DFT results

| Compound | Space group | System | Theory | Result | measured |
|---|---|---|---|---|---|
| LiZnN | F4̄3m, no. 216 | - | r2SCAN+rVV10 | density 5.03 g/cm³; energy above competing phases -100 meV/atom; cohesive energy 3.12 eV/atom | density = 4.61 g/cm³ (antifluorite type) |
| YCoGa₂ | Cmcm, no. 63 | - | r2SCAN meta-GGA | density 6.96 g/cm³; states at Fermi level 0.78 per eV per atom | - |
| YbMg₂Sb₂ | P3̄m1, no. 164 | - | GGA-PBE | net moment 0.00 μB per atom | - |
| CsCl-type NaCl | - | - | r2SCAN meta-GGA | density 2.34 g/cm³; energy above competing phases 160 meV/atom; cohesive energy 3.12 eV/atom | NaCl (Fm-3m): density = 2.15 g/cm³ (initial density of shock specimen), cohesive energy = 3.19 eV per atom |
| KCrMoF₇ | Cm, no. 8 | - | r2SCAN+U | net moment 0.00 μB per atom | - |
| LiScNiSi | F-43m | - | GGA-PBE | bulk modulus 110 GPa | - |
| CaTi(BO3)2 | R-3 | - | an optimally tuned hybrid (PBE-based) | calculated excess of the least direct gap over the band gap, by the optimally tuned hybrid 0.00 eV; tuned share of exact exchange at short range 30.1 %; spread of the Wannier function that it's tuned on 0.94 Å² | - |
| LiAlH₄ | C222₁, no. 20 | - | r2SCAN meta-GGA | density 0.77 g/cm³; cohesive energy 2.60 eV/atom | LiAlH4 (P21/c): cohesive energy = 1472.7 kJ/mol (standard enthalpy of atomisation at 298 K); LiAlH4 (phase not stated): density = 0.917 g/cm³ (298 K, monoclinic) |
| beta-Li₃VO₄ | - | - | an optimally tuned hybrid | calculated band gap 6.95 eV | optical gap = 3.87 eV (single crystal, UV-visible transmission edge) |
| NbTe2IBr5 | P-1 | - | r2SCAN+rVV10 | net moment 0.00 μB per atom | - |
| LiOH·3H₂O | P1, no. 1 | - | r2SCAN+rVV10 | density 1.60 g/cm³; energy above competing phases 40 meV/atom; cohesive energy 3.64 eV/atom | - |
| RbPbCl₃ | Pnma, no. 62 | - | HSE06 with spin-orbit coupling | calculated band gap 4.17 eV | - |
| NaTiF₄ | P2₁/c, no. 14 | - | r2SCAN+rVV10 | volume 13.0 Å³ per atom | NaTiF4 (Pbcn): volume = 13.21 Å³/atom (diffraction) |
| Cs₂SrCaBr₆ | C2/m, no. 12 | - | optB86b-vdW | calculated band gap 4.49 eV | - |
| Na₂ZnAl₂O₅ | C2/m, no. 12 | - | r2SCAN meta-GGA | net moment 0.00 μB per atom | - |
| Rb₂FeCl₄ | I4/mmm, no. 139 | bands: pbesol, kelvin: 600 | PBEsol+DMFT on the frontier bands at 600 K, paramagnetic | paramagnet's gap by DMFT on the frontier bands 3.1 eV; paramagnet's lasting local moment along one axis by DMFT on the frontier bands 4 μB | - |
| Ca3P3N7 | P2/c | - | r2SCAN meta-GGA | calculated least direct gap 3.85 eV | - |
| LaNi₂B₂C | I4/mmm, no. 139 | - | r2SCAN meta-GGA | calculated band gap 0.00 eV | - |
| Li₄Sr₃Si₂N₆ | C2/m, no. 12 | - | r2SCAN meta-GGA | density 3.76 g/cm³; energy above competing phases 70 meV/atom; cohesive energy 4.32 eV/atom | - |
| Ta3In | Pm-3n | - | GGA-PBE | density 14.45 g/cm³; cohesive energy 6.54 eV/atom; states at Fermi level 1.71 per eV per atom | - |
| CdMn₂Te₄ | Fd3̄m, no. 227 | - | r2SCAN meta-GGA | density 5.90 g/cm³; energy above competing phases 47 meV/atom; cohesive energy 2.83 eV/atom; states at Fermi level 0.42 per eV per atom | - |
| NbVSi | Pnma, no. 62 | - | r2SCAN meta-GGA | net moment 0.00 μB per atom | - |
| Cs2NiFeO4 | I-4 | double counting: following, kelvin: 600 | PBEsol+DMFT at 600 K | magnetic ions' share of the states at the poorer edge of that gap 37 % | - |
| Na₂C₂O₄(CO₃) | P2₁/m, no. 11 | - | r2SCAN meta-GGA | net moment 0.00 μB per atom | - |